Simulation summary

orthorhombic CTe2 (Pnma) | rVV10 | hole effective mass (harmonic mean over directions): 0.539 m₀
tetragonal Ba4SnBr10 (I4/m) | SCAN (remark: doubtful: it includes the strain energy of another functional's geometry) | E_form: -2.29 eV/atom
rhombohedral Co2NiCu2 (R-3m) | SevenNet-0 (machine-learned potential) | elastic modulus C44: 27.80 GPa | Hill-averaged Poisson ratio: 0.394 | speed of sound (longitudinal, polycrystalline): 5.495 km/s | transverse elastic wave velocity in the polycrystal: 2.297 km/s | Debye temperature (elastic): 345.0 K
rocksalt CsH | WC | volume: 30.8 A^3/atom [lab value: volume 32.40 Å³/atom (diffraction)]
monoclinic Ca5P8 (C2/m) | LDA | computed electronic band gap: 1.01 eV
orthorhombic Fe3Ir2PdNi6 (Pmm2) | HSE06 | electronic DOS in a window of about ±0.4 eV centered on the Fermi energy: 0.294 states/eV per atom | degree of spin polarisation around EF: -9.45 % | maximum local spin moment: 3.596 Bohr magnetons
GaSb3S3Te3 (Pm), -0.5% uniaxial strain along [010] | r2SCAN+D3(BJ) | lattice parameter a: 6.975 angstrom | lattice parameter b: 3.918 angstrom | cell parameter along the c axis: 10.31 angstrom | crystal density: 5.532 g/cc | ⟨dNN⟩: 2.686 angstrom | minimum distance from Te to its nearest neighbors: 2.674 angstrom
rhombohedral HgZnS2 (R3m) | PBEsol+D3(BJ) | computed minimum direct band gap: 0.443 eV
monoclinic MnFeCo2Pt6 (P2_1/m) | PBEsol (remark: not the ground state) | crystal density: 16.90 g/cc | ⟨dNN⟩: 2.610 angstrom | lattice parameter a: 8.458 angstrom | lattice parameter b: 3.808 angstrom | cell parameter along the c axis: 8.539 angstrom | conventional unit cell angle β: 90.72 °
monoclinic CdPb2SnS4 (C2/m) | PBEsol | volume: 23.7 A^3/atom
CdHfF6 (P4/mmm), -1.5% biaxial strain in the (001) plane | r2SCAN | volume: 19.0 A^3/atom
Co6Fe3Al2In (Immm) | PBEsol | lattice parameter a: 4.030 angstrom | lattice parameter b: 5.748 angstrom | cell parameter along the c axis: 12.10 angstrom | crystal density: 8.175 g/cc | ⟨dNN⟩: 2.421 angstrom | minimum distance from In to its nearest neighbors: 2.531 angstrom